First-principles data

compound  symmetry  case  method  remark  result  experimental value
NaFeO2  C2/m  +2.4% biaxial strain in the (100) plane  AM05  -  magnetic moment 0.00 μB per atom  unstrained NaFeO2 (R-3m): saturation moment per atom 1.25 μB (in a saturating field, pulsed-field magnetization to 25 T)
trigonal HfSn3S7Se  P3m1  P = 1.5 GPa  DFT-LDA  -  computed minimum vertical band gap 1.008 eV  -
hexagonal lanthanum oxysulfide  -  (10-10)-plane biaxial strain: +2.4%, cell clamped out of plane  GGA-PBEsol  -  static εr 18.6  -
hexagonal Mg4As2S  P-6m2  P-6m2 chemical order, 50% hetero-pairs  PET-OMat-S (machine-learned potential)  -  formation energy from the elements -0.55 eV per atom  -
MnFe2Co2  Imm2  -3% uniaxial strain along [100]  GGA-PBEsol  doubtful  magnetic moment 0.28 μB per atom  -
monoclinic LaYLu2O6  Pm  under uniaxial strain of +1% in the [100] direction  revTPSS  -  electron effective mass m* 0.52 m_e  -
orthorhombic magnesium cobaltite  Pmmn  -2.4% (100) biaxial strain  r2SCAN+rVV10  -  electron effective mass m* 1.17 m_e  -
AlCu  R-3m  +0.5% uniaxial strain along [0001]  PET-OMAD-S (machine-learned potential)  -  elastic strain energy 0.327 meV per atom; uniaxial stress σ (positive in tension) 1.576 GPa  -
orthorhombic ordered Mg0.5Cd0.5S0.5Se0.5  Pmm2  -  CHGNet 0.3.0 (machine-learned potential)  -  mean atomic volume 26.6 Å^3/atom  -
cassiterite (tin dioxide)  -  +0.8% (001) biaxial strain  r²SCAN  -  cell parameter a 4.798 Å; c 3.184 Å; density 6.830 g/cm³; average nearest-neighbour interatomic distance 2.066 Å; shortest Sn nearest-neighbour distance 2.066 Å; longest Sn bond length in the first coordination shell 2.076 Å  unstrained SnO2 (cassiterite, P42/mnm): density 6.993 g/cm³; unstrained SnO2 (tetragonal, P42/mnm): a = 4.761, c = 3.201 Å (polycrystal, minority phase in sintered SnTe pellet, powder XRD Rietveld)
monoclinic LiAsI4  C2/m  -  HSE06@PBE  -  computed energy band gap 2.21 eV  -
trigonal ordered PtS0.75Se1.25  P3m1  -  rev-vdW-DF2  -  formation energy from the elements -0.40 eV per atom  -
tetragonal ordered W0.5Mo0.5O3  P4/nmm  -1.5% (001) biaxial strain  GGA-PBEsol  -  out-of-plane strain normal to (001) 1.672 %  -
orthorhombic tantala  Pmm2  under uniaxial strain of +1.5% in the [010] direction  GGA-PBEsol  -  electron effective mass m* 0.55 m_e  -
β-cristobalite silica  Fd-3m  +2% (110) biaxial strain  PET-OMAD-S+D3(BJ) (machine-learned potential)  -  elastic strain energy 10.42 meV per atom; mean in-plane normal stress in the tension-positive convention 4.877 GPa  -
hexagonal CaGa2  P6/mmm  initialized in the P-3m1 phase  GGA-PBEsol  -  mean atomic volume 21.3 Å^3/atom  -